crystal; symmetry; system; method; remark; result; expt.
BaFe2Ga2O12Sr5; Amm2, orthorhombic; -; r2SCAN+U; -; "crystal density 5.44 g/cm³; energy above the convex hull of competing phases 41 meV atom⁻¹"; -
YHfPd6; R-3m; (01-15) surface; DFT (r2SCAN); -; workfunction 4.20 eV; -
Cs3Hf12N16; R32, rhombohedral; -; r2SCAN+rVV10; -; atomic volume 14.7 A^3/atom; -
N2WZn; P6_3/mmc, hexagonal; -; hybrid DFT (HSE06); -; theoretical bandgap 0.96 eV; -
CuS4Ta2; Pmn2_1, orthorhombic; -; DFT (r2SCAN); -; atomic volume 18.0 A^3/atom; -
BaSr3O4; Pm-3m; -; DFT (r2SCAN); -; "crystal density 5.26 g/cm³; energy above the convex hull of competing phases 43 meV atom⁻¹; E_coh 5.23 eV atom⁻¹"; -
BCl2Ti2; R-3m, rhombohedral; -; r2SCAN+rVV10; -; "crystal density 3.65 g/cm³; energy above the convex hull of competing phases 21 meV atom⁻¹; E_coh 5.25 eV atom⁻¹; DOS at the Fermi level 0.28 per eV per atom"; -
(C3AsN3F8)3(C3AsN3IF7); P1; (110) surface; r2SCAN+rVV10; -; surface energy γ 0.15 J m⁻²; -
InNa4O(111) surface; F-43m, cubic; -; DFT (r2SCAN); perhaps lowered by a distortion; surface energy γ 0.22 J m⁻²; -
Ti4Fe7Si; P-3m1; -; DFT (r2SCAN); -; "largest atomic magnetic moment 2.59 μ_B; saturation magnetisation μ_0M_s 0.82 T; spin polarization ratio at the Fermi energy (absolute value) 9 %"; -
MoTaTe; P4/nmm, tetragonal; -; optB86b-vdW; -; atomic volume 20.7 A^3/atom; -
B2Ba3O12Ti3; P-62m, hexagonal; element: O, temperature: 1200, vacancies: 2; PET-MAD corrected by r2SCAN, by classical dynamics; an upper limit; "log₁₀ D*(O) (value or upper bound, 1200 K, 2% O vacancies, MD with a DFT-corrected MLIP) -8.19 cm²/s; log₁₀ σ_O (ionic, 1200 K, 2% of O sites vacant, value or upper limit) -2.55 log₁₀ of S/cm"; -
calcium ferrite-type Al2CaO4; Pnma, orthorhombic; -; r2SCAN+rVV10; -; theoretical bandgap 5.46 eV; -
BLiMgN2; I-4m2, tetragonal; V_N center; the study of a defect in DD-RSH-CAM (with r2SCAN's lattice and size correction); -; "anion-vacancy donor transition level below E_C calculated with DD-RSH-CAM 0.97 eV; DD-RSH-CAM depth of the defect's deepest level from the nearer band edge 0.97 eV"; -
Hf8N16NdSc7; R-3m, rhombohedral; compare: mixture; PBEsol against the same mixture relaxed again; -; formation energy with respect to competing phases (PBEsol) 30 meV atom⁻¹; -
Bi2SSe2; Pnma, orthorhombic; -; r2SCAN+rVV10; -; theoretical direct band gap 1.37 eV; -
Ni3In6Te; Fmm2; -; DFT (r2SCAN); -; "shear modulus 32 GPa; elastic modulus (E) 85 GPa"; -
NOY4; P2_1/m, monoclinic; -; revTPSS; -; atomic volume 19.8 A^3/atom; -
GeSiV6; Pm-3, cubic; -; DFT (r2SCAN); the magnetic order is undecided; "largest atomic magnetic moment 0.16 μ_B; saturation magnetisation μ_0M_s 0.15 T; spin polarization ratio at the Fermi energy (absolute value) 43 %; E(lowest non-FM order) − E(FM) 4 meV per magnetic atom"; -
Ir4SrTb; R-3m, rhombohedral; -; DFT (r2SCAN); 4f moments left out; "largest atomic magnetic moment 0.18 μ_B; saturation magnetisation μ_0M_s 0.04 T; spin polarization ratio at the Fermi energy (absolute value) 19 %; E(lowest non-FM order) − E(FM) 4 meV per magnetic atom"; -
IrNb(101) surface; P4/mmm, tetragonal; -; DFT (r2SCAN); -; workfunction 4.23 eV; -
As4BeGa2Si(100) surface; I-4, tetragonal; slab: large; the study of adsorption in HSE06+D4 (starting from r2SCAN's structures); -; ΔE_ads(CO) at the HSE06-D4 level -1.17 eV; -
CaGeO3 perovskite; Pnma; interstitial F; the study of a defect (r2SCAN, against HSE06's band edges); -; "defect formation enthalpy at mid-gap E_F under the growth conditions most favourable to the defect 3.89 eV; formation energy of interstitial F at mid-gap, referenced to elemental F 0.46 eV"; -
N16ThY15; Im-3m, cubic; -; DFT (r2SCAN); -; formation energy -1.95 eV atom⁻¹; -
As3CsMo3(11-20) surface; P6_3/m, hexagonal; -; DFT (r2SCAN); perhaps lowered by a distortion; surface energy γ 0.02 J m⁻²; -
Hf2NO5Ta; P-1, triclinic; -; hybrid DFT (HSE06); -; atomic volume 11.2 A^3/atom; -
GeTe; I4/mmm, tetragonal; -; DFT-PBEsol; -; theoretical bandgap 0.26 eV; GeTe (distorted rock salt, R3m): band gap = 0.6 eV
Cs3CaH5; Immm; (110) surface; r2SCAN+rVV10; -; ionization energy 3.35 eV; -
CsHf4Sc10Te24; C2/m, monoclinic; -; r2SCAN+rVV10; -; atomic volume 33.6 A^3/atom; -
calciborite (B2CaO4); -; -; DFT (r2SCAN); -; atomic volume 10.3 A^3/atom; volume = 10.35 Å³/atom (diffraction)
LiSi8Y7; Pmmn, orthorhombic; face: (0 0 1); DFT (r2SCAN); -; "surface energy of the most stable (001) termination 0.37 J m⁻²; work function of the most stable (001) termination 3.50 eV"; -
CaLu2S5SeZr; Cm, monoclinic; -; DFT (r2SCAN); -; "shear modulus 30 GPa; elastic modulus (E) 74 GPa"; -